Simulation summary

| crystal | space group | case | measured | theory | remark | result |
|---|---|---|---|---|---|---|
| Y2PdAuAl4 | Amm2 | (010) surface, 10.9 Å film | - | SCAN+rVV10 | - | calculated bandgap 0.0 eV |
| 6H-zinc(II) sulfide | - | Au_{Zn} center (site 1 of 3), substitution level 1/24 | - | N12 | doubtful: the moment doesn't fit the electron count, so bands are partly filled on this k-mesh | cell spin magnetic moment 0.557 μ_B; largest local magnetic moment (spin contribution) 0.149 μ_B |
| orthorhombic CaNiGa2 | Cmcm | (110) slab, slab thickness = 11.2 Å | - | r²SCAN | - | D(E) averaged from about 0.2 eV below to about 0.2 eV above EF 0.473 states/eV per atom |
| monoclinic CsKSr2STe2 | Cm | - | - | r²SCAN | - | mass per unit volume 3.715 g/cm^3; mean nearest-neighbor separation 3.098 Å; lattice parameter along the a axis 16.43 Å; b 5.290 Å; c-axis lattice parameter 7.090 Å; conventional unit cell angle β 113.0 deg |
| lithium niobate-type zinc metagermanate | - | As_{Ge} center, substitution level 1/8 | - | AM05 | - | calculated E_gap (HOMO-LUMO) 0.000 eV |
| orthorhombic In5Al3Sb8 | Amm2 | As_{Sb} center (site 4 of 6), substitution level 1/16 | - | HSE | - | calculated largest spacing between adjacent energy levels near the Fermi level 0.851 eV; calculated E_gap (HOMO-LUMO) 0.851 eV |
| orthorhombic AgAsS | Pnma | Se_{As} center, substitution level 1/8 | - | GGA-PBEsol | doubtful | substitutional energy 0.6 eV |
| Ti4NbNi3Ge4 | Pm | Cu substituting for Ni (3-fold site), 1 in 6 | - | MS0 | doubtful: it includes the strain energy of another functional's geometry | substitutional energy 0.5 eV |
| tetragonal Ba5O4 | I4/m | - | - | HSE | - | D(E) averaged from about 0.2 eV below to about 0.2 eV above EF 0.309 states/eV per atom |
| Ba8CuGa2 | C2/m | - | - | r2SCAN+D4 | - | D(E) averaged from about 0.4 eV below to about 0.4 eV above EF 0.951 states/eV per atom |
| tetragonal Zr2Pd9Zn | P4/mmm | Fe_{Pd} center (site 4 of 4), substitution level 1/36 | - | r²SCAN | - | substitutional energy 0.7 eV |
| orthorhombic ScCoSn4 | Fmmm | - | - | r²SCAN | - | lattice parameter along the a axis 9.037 Å; b 9.037 Å; c-axis lattice parameter 12.75 Å |
| triclinic MgCd2SeTe2 | P1 | S_{Se} center (next to 2 Cd and 2 Mg), substitution level 1/6 | - | r²SCAN | - | lattice parameter along the a axis 4.507 Å; b 9.014 Å; c-axis lattice parameter 10.02 Å; average distance from the dopant site to its 4 nearest neighbors 2.557 Å; per-atom volume change ΔV/V0 -0.743 % |
| rhombohedral VB3 | R-3m | (11-20) slab, slab thickness = 7.3 Å | - | HSE | - | work function 4.8 eV |
| Ba2Sr2Cu | P4/mmm | Au substituting for Cu, 25% Au | - | HSE | - | D(E) averaged from about 0.4 eV below to about 0.4 eV above EF 0.883 states/eV per atom |
| tetragonal Fe2B | I4/mcm | - | ordered moment = 1.9 μB (tetragonal CuAl2-type, for Fe) | MS-PBEl | - | D(E) averaged from about 0.4 eV below to about 0.4 eV above EF 0.537 states/eV per atom; spin polarization near EF -26.70 %; largest local magnetic moment (spin contribution) 2.273 μ_B |
| monoclinic BaAuBiSe3 | P21/m | (010) slab, slab thickness = 8.5 Å | - | r²SCAN | doubtful: the cells may differ in a second way, such as a distortion that only some of them made, so their differences needn't come from the stated change | calculated bandgap 1.5 eV |
| GeSi2 | I41/amd | (101) surface, 15.2 Å film, hydrogen-capped | - | HSE12s | - | calculated bandgap 1.5 eV |
| trigonal CsGeO6I | P312 | F_{i}^{×} center, 27-atom cell, chemical potentials of the pure elements | - | SevenNet-l3i5 (machine-learned potential) | - | formation energy E_f -0.3 eV |
| orthorhombic ScZnSn | Pnma | - | - | PET-MAD-S 1.6 (machine-learned potential) | - | softest optical mode frequency at q = 0 (negative if unstable) 58.94 1/cm |
| 1T-titanium(IV) sulfide | - | Ag_{Ti} center, substitution level 1/9 | TiS2 (P-3m1): band gap = 0.3 eV (give or take 0.1, an indirect gap, at an unstated temperature, by angle-resolved photoemission, on a nearly stoichiometric sample) | AK13 | - | calculated largest spacing between adjacent energy levels near the Fermi level 0.407 eV; calculated E_gap (HOMO-LUMO) 0.000 eV |
| hexagonal MgZnSSe | P63mc | (10-10) slab, slab thickness = 3.5 Å | - | HSE | - | surface energy per unit area 0.3 J/m² |
| SrYCuSe3 | Cmcm | Pd substituting for Cu, 25% Pd | - | MS-PBEl | - | calculated largest spacing between adjacent energy levels near the Fermi level 1.242 eV; calculated E_gap (HOMO-LUMO) 0.000 eV |
| cubic CoNiZn2 | Fm-3m | - | - | GGA-PBEsol | - | D(E) averaged from about 0.2 eV below to about 0.2 eV above EF 0.564 states/eV per atom; Fermi velocity averaged over the Fermi surface 3.502 10⁵ m/s; VRH shear modulus G 75.54 GPa; aggregate Young's modulus Y (VRH) 198.9 GPa; C11 223.2 GPa; C12 159.9 GPa |